DFT results

Task: estimate the DFT (LDA) result for the (11-20) facet of InGa2SbAs2 (space group P3m1) (film 6.4 angstroms in thickness).
Answer: CBM depth below vacuum 4.65 eV

Task: estimate the DFT (PBE) result for Pb substituting for Al in ScAlO3 (space group R3c) (25% Pb).
Answer: lattice constant a 5.246 angstrom, cell parameter along the c axis 14.13 angstrom, avg. dopant–NN distance (6 neighbors) 2.356 angstrom and atomic volume change ΔΩ/Ω_0 11.67 %

Task: estimate the PET-OMat-S (machine-learned potential) result for TaGeSi (space group P3_212).
Answer: mean atomic volume 15.6 Å³ per atom

Task: estimate the DFT (LDA) result for a 2D sheet of MoSSe.
Answer: CBM depth below vacuum 4.20 eV

Q: What does DFT (PBE) give for a neutral chromium vacancy (VCr) in CrMoCN (space group Pmm2) (32-site supercell)?
A: The average outward displacement of the defect's nearest neighbors is 0.084 angstrom and the maximum displacement of a host atom from its unrelaxed position is 0.116 angstrom.

Q: What does DFT (r2SCAN) give for the (110) surface of AlSb (space group F-43m) (11.0 Å film)?
A: The IP is 5.08 eV.
Measurements on the (110) surface of AlSb (F-43m) find an ionisation energy of 5.22 eV ((110) face).

Task: estimate the DFT (PBE) result for the (001) surface of HfZrO4 (space group P21/c) (8.1 Å film).
Answer: average nearest-neighbor distance 2.026 angstrom, slab thickness between the outermost nuclei 6.908 angstrom and minimum nearest-neighbour distance 1.964 angstrom

Q: What does DFT (PBEsol) give for N substituting for O in IrO2 (space group P42/mnm) (1 in 16)?
A: The density of states within about 0.4 eV of the Fermi energy is 0.438 states/eV per atom.

Task: estimate the DFT (r2SCAN) result for carbon-site oxygen (OC) (next to 3 Ge and 1 Si) in GeSi3C (space group P1) (1 out of 6) (remark: doubtful: it includes the strain energy of another functional's geometry).
Answer: substitution energy -2.56 eV

Task: estimate the DFT (PBEsol) result for the (1 0 0) facet of ordered Sc0.6Ga0.4N (space group C2/m) (film 18.0 angstroms in thickness).
Answer: IP 4.37 eV

Task: estimate the DFT (r2SCAN) result for the (11-20) surface of SrMn2P2 (space group P-3m1) (5.7 Å film) (remark: doubtful: it includes the strain energy of another functional's geometry).
Answer: surface energy 0.89 J/m2

Q: What does PBE0 give for fluorine-site selenium (SeF) in CaF2 (calcium fluoride) (space group Fm-3m) (1 out of 16) (remark: doubtful: the cells may differ in a second way, such as a distortion that only some of them made, so their differences needn't come from the stated change)?
A: The computed largest gap near E_F is 5.495 eV and the computed highest occupied to lowest unoccupied eigenvalue gap is 0.000 eV.
Experimentally, undoped CaF2 (Fm-3m) has a band gap of 12.0 eV (approximate value).